When SnSiC2 (R3m) is calculated with vdW-DF, the DOS within ~0.2 eV of E_F is 0.208 states/eV per atom.

We ran HISS on Pt6CoW (Fmmm, No. 69) (cell parameters taken from WCoNi6) and found that its DOS within ~0.2 eV of E_F is 0.415 states/eV per atom.

We ran HSE03 on WY2 (I4/mmm, No. 139) (at 2 GPa) and found that its DOS within ~0.2 eV of E_F is 1.340 states/eV per atom and its Fermi-surface average of v_F is 3.541 10⁵ m/s.

We ran PBEsol on ordered Ti1.5Hf1.5V (Immm, No. 71) (at 8 GPa) and found that its DOS within ~0.2 eV of E_F is 1.664 states/eV per atom.

When PbSnV6 (Pm-3, No. 200) is calculated with PBEsol, the DOS within ~0.2 eV of E_F is 1.597 states/eV per atom, the single-crystal elastic constant C11 is 210.2 GPa, the single-crystal elastic constant C12 is 153.8 GPa and the single-crystal elastic constant C44 is -7.52 GPa.

We ran LAK on NiRu3 (Pmm2, No. 25) (-1.5% (001) biaxial strain) and found that its DOS within ~0.2 eV of E_F is 1.044 states/eV per atom, its Fermi-surface average of v_F is 3.362 10⁵ m/s, its energy difference ΔE with respect to the unstrained lattice is 9.721 meV per atom and its avg. in-plane stress (+ = tension) is -7.947 GPa.

We ran LDA on Fe4RuTi5 (P4/mmm, No. 123) (uniaxial [110] strain of +2.4%) and found that its DOS within ~0.2 eV of E_F is 0.381 states/eV per atom.

When GeSi8C (R3m, No. 160) (cell parameters taken from SnSi8C) is calculated with PBEsol, the DOS within ~0.2 eV of E_F is 0.078 states/eV per atom, the arithmetic mean of the Voigt and Reuss shear moduli is 55.55 GPa, the polycrystalline Young's modulus (Hill) is 134.9 GPa, the single-crystal elastic constant C11 is 146.9 GPa, the single-crystal elastic constant C12 is 48.27 GPa and the single-crystal elastic constant C13 is 31.55 GPa.

When MoHf6Si (Pm-3, No. 200) is calculated with LDA, the DOS within ~0.2 eV of E_F is 1.450 states/eV per atom.

We ran PBEsol on WHfSi (P-62m, No. 189) and found that its DOS within ~0.2 eV of E_F is 0.951 states/eV per atom.

We ran HSE06 on CuNi2Ca2 (Immm, No. 71) and found that its DOS within ~0.2 eV of E_F is 0.305 states/eV per atom.

When MgInSb (R3m, No. 160) (-2.4% (0001) biaxial strain) is calculated with rMS-RPBEl, the DOS within ~0.2 eV of E_F is 0.331 states/eV per atom.

We ran LDA on TiV4C5 (R-3m, No. 166) (at 6 GPa) and found that its DOS within ~0.2 eV of E_F is 0.423 states/eV per atom.

When GaAu2Mg (Fm-3m, No. 225) is calculated with r2SCAN, the DOS within ~0.2 eV of E_F is 0.268 states/eV per atom, the Fermi-surface average of v_F is 11.85 10⁵ m/s, the single-crystal elastic constant C11 is 100.3 GPa, the single-crystal elastic constant C12 is 100.4 GPa and the single-crystal elastic constant C44 is 32.03 GPa.

When SnGaFe (Pmmm, No. 47) is calculated with r2SCAN (remark: not the ground state; doubtful), the DOS within ~0.2 eV of E_F is 0.690 states/eV per atom and the Fermi-surface average of v_F is 4.373 10⁵ m/s.

We ran PBEsol on HfMoWN3 (Imm2) (at 5 GPa) and found that its DOS within ~0.2 eV of E_F is 0.479 states/eV per atom.

We ran LDA on ZrSi2 (Cmcm) and found that its DOS within ~0.2 eV of E_F is 0.224 states/eV per atom.

When Bi4AgNi (P4/mmm, No. 123) is calculated with r2SCAN+rVV10, the DOS within ~0.2 eV of E_F is 0.403 states/eV per atom.

Experimentally, unstrained GaFe3 (Fm-3m) has an ordered moment of 2.5 μB (for Fe). When D019 GaFe3 (uniaxial [0001] strain of +1%) is calculated with PBEsol, the DOS within ~0.2 eV of E_F is 0.741 states/eV per atom, the spin polarisation of the electronic states near the Fermi level is 2.84 %, the max. atomic spin moment m_s is 2.171 μ_B, the MAE (positive for easy axis) is -0.150 meV per atom, the magneto-crystalline anisotropy energy (MAE) per volume (positive values favour an easy axis) is -2.068 MJ/m³ and the orbital moment of the most magnetic element is 0.052 μ_B.

When Sn2InCuO6 (R3, No. 146) is calculated with LDA+U, the DOS within ~0.2 eV of E_F is 0.473 states/eV per atom.

We ran LDA on WCsSO6 (P312, No. 149) and found that its DOS within ~0.2 eV of E_F is 0.237 states/eV per atom.

We ran PBEsol on ZrGa2-type Al2Ti (at 6 GPa) and found that its DOS within ~0.2 eV of E_F is 0.425 states/eV per atom.

When Al2In3N4Sb (R3m, No. 160) (at 3 GPa) is calculated with PBEsol, the DOS within ~0.2 eV of E_F is 0.201 states/eV per atom.

When MoTi2N3 (Immm, No. 71) (at 12 GPa) is calculated with PBEsol, the DOS within ~0.2 eV of E_F is 0.431 states/eV per atom.

We ran LDA on beta-hafnium metal and found that its DOS within ~0.2 eV of E_F is 1.870 states/eV per atom and its Fermi-surface average of v_F is 4.006 10⁵ m/s.

We ran rMS-RPBEl on Ag2Sb2SeS5 (Cm, No. 8) (at 6 GPa) and found that its DOS within ~0.2 eV of E_F is 0.504 states/eV per atom.

When Pt5Ni3 (Cmmm) is calculated with PBEsol, the DOS within ~0.2 eV of E_F is 1.608 states/eV per atom, the spin polarisation of the electronic states near the Fermi level is -41.25 % and the max. atomic spin moment m_s is 0.648 μ_B.

We ran r2SCAN on LaIrSbO6 (P312) (on the lattice of LaTaSbO6) and found that its DOS within ~0.2 eV of E_F is 0.417 states/eV per atom, its spin polarisation of the electronic states near the Fermi level is -97.29 % and its max. atomic spin moment m_s is 0.656 μ_B.

When Zn6AgHf (P4/mmm, No. 123) is calculated with LDA, the DOS within ~0.2 eV of E_F is 0.302 states/eV per atom.

When Mo3Ti (Fm-3m, No. 225) is calculated with HSE06, the DOS within ~0.2 eV of E_F is 0.654 states/eV per atom and the Fermi-surface average of v_F is 6.801 10⁵ m/s.

We ran AM05 on SnPd2SbBi2 (Cm, No. 8) (remark: doubtful) and found that its DOS within ~0.2 eV of E_F is 0.475 states/eV per atom.

When IrLiRbCl6 (P312, No. 149) (cell parameters taken from CsLiIrCl6) is calculated with MVS, the DOS within ~0.2 eV of E_F is 0.667 states/eV per atom, the spin polarisation of the electronic states near the Fermi level is -98.36 % and the max. atomic spin moment m_s is 0.564 μ_B.